Computed values

SCAN run on zinc-blende Si0.5Ge0.5 (remark: doubtful: it includes the strain energy of another functional's geometry) finished: relative energy vs. the R3m polymorph = 2.84 meV atom⁻¹
PBE+D3(BJ) run on 1T-PtSSe finished: volume per atom = 18.4 Å³ per atom
PBEsol run on Bi-V finished: volume per atom = 29.9 Å³ per atom; vs measured: Bi (R-3m): volume 35.39 Å³/atom (diffraction)
AM05 run on NbRu2Al in Fm-3m finished: ΔE_f = -0.63 eV atom⁻¹
PBE run on Cs2SiF6 in Fm-3m, No. 225, at 5 GPa finished: average ε_∞ = 2.233, polarization-averaged long-wavelength refractive index = 1.494, n_e − n_o = 0.000; vs measured: Cs2SiF6 (cubic, Fm-3m) at ambient pressure: refractive index 1.391 (at 589 nm)
TPSS run on Mn2CoPt in P4/mmm, No. 123 finished: net magnetic moment μ = 2.26 μ_B/atom
optB88-vdW run on SnOS in P213, No. 198 finished: K_0 = 89 GPa
PET-OMat-S (machine-learned potential) run on double perovskite Cs2AgInBr6 in Fm-3m finished: K_0 = 22 GPa
r2SCAN run on skutterudite CoAs3 in Im-3, No. 204, +4.5% shear strain between [001] and [110] (remark: doubtful: the gap is so narrow that the bands may be crossed or inverted) finished: computed E_g (direct) = 0.082 eV; vs measured: unstrained CoAs3 (Im-3): band gap 0.25 eV (thermal gap, approximate)
PET-OMat-S (machine-learned potential) run on MgZnPI in P3m1, No. 156, -0.8% biaxial strain in the (0001) plane finished: energy difference ΔE with respect to the unstrained lattice = 1.121 meV atom⁻¹, mean biaxial stress (tension positive) = -0.776 GPa
PBE run on Sc2LuAl3O9 in Cmmm, No. 65 finished: CBM effective mass = 0.74 m_e
RPBE run on LaYO3 in P3m1, No. 156 finished: computed E_g = 4.09 eV